[PBE] Be₄CoSi in F4̄3m: V/N = 8.5 A^3/atom
[r2SCAN] ZrSr₂SiO₆ in Fm3̄m: V/N = 11.7 A^3/atom
[r2SCAN+rVV10] TaHf₂O₆Br in Cmcm: V/N = 15.5 A^3/atom
[r2SCAN] Fe₂ZnK₄GeO₈ in P1: V/N = 15.4 A^3/atom
[r2SCAN] Sn₂HgSr₄ in R3̄m: V/N = 37.0 A^3/atom
[r2SCAN+rVV10] BaRhN in P63/mmc, no spin: V/N = 25.5 A^3/atom
[r2SCAN+D4] SBrF₈As in P2₁: V/N = 16.3 A^3/atom
[r2SCAN+U] NiFe2O4 in Pmma: V/N = 10.6 A^3/atom
[r2SCAN+rVV10] B8 MgTe: V/N = 26.0 A^3/atom [experiment: MgTe (P63mc): volume = 33.00 Å³/atom (diffraction)]
[r2SCAN+rVV10] Hf₃B₄Bi₃ in P3̄m1: V/N = 17.6 A^3/atom
[r2SCAN] CdUO4 in Cmmm: V/N = 14.2 A^3/atom [experiment: volume = 14.09 Å³/atom (diffraction)]
[r2SCAN+U] Sr3FeO5 in Immm: V/N = 14.3 A^3/atom
[r2SCAN] TcMgLa₂O₆ in P2₁/c: V/N = 12.5 A^3/atom
[r2SCANh] zinc-blende ZnS in F-43m: V/N = 19.6 A^3/atom [experiment: volume = 20.51 Å³/atom (diffraction)]
[PBE] Zn₂Mn in Fd3̄m: V/N = 14.4 A^3/atom
[r2SCAN] AuCuPdSc in P4/nmm: V/N = 16.1 A^3/atom
[r2SCAN+rVV10] VNb₄Rb₅O₁₅ in Pma2: V/N = 14.8 A^3/atom
[PBE] CsRaBi in P4/nmm: V/N = 59.4 A^3/atom
[r2SCAN] PtCo₉ in Amm2: V/N = 11.2 A^3/atom
[r2SCAN+rVV10] K2TaCl7 in C2/c: V/N = 29.1 A^3/atom
[HSE06] CdY₂Li₂Te₅ in R3m: V/N = 31.2 A^3/atom
[PBE] TlRh₃LaS₂ in R3̄m: V/N = 20.3 A^3/atom
[r2SCAN] YNi2Si in Pnma: V/N = 15.0 A^3/atom
[r2SCAN+rVV10] Lu₈B₁₈O₂₇Cl₂₄ in P31m: V/N = 17.8 A^3/atom
[r2SCAN] FeMn₄H₃ in C2/m: V/N = 9.2 A^3/atom
[r2SCAN] body-centered tetragonal ZnO: V/N = 12.3 A^3/atom [experiment: ZnO (P63mc): volume = 11.90 Å³/atom (298 K, diffraction)]
[r2SCAN] FeLaSb₂ in P4/nmm: V/N = 25.5 A^3/atom
[r2SCAN+rVV10] Ca(OH)₂·H₂O in Pm: V/N = 8.5 A^3/atom
[PBE] MoVB₄ in R3m: V/N = 8.8 A^3/atom
[PBE] ZnPd₂La in Cmcm: V/N = 20.0 A^3/atom
[r2SCAN] FeBaO₃ in R3m: V/N = 12.9 A^3/atom
[r2SCAN+rVV10] Tl₅Te₃ in I4/mcm: V/N = 31.7 A^3/atom [experiment: volume = 31.44 Å³/atom (diffraction)]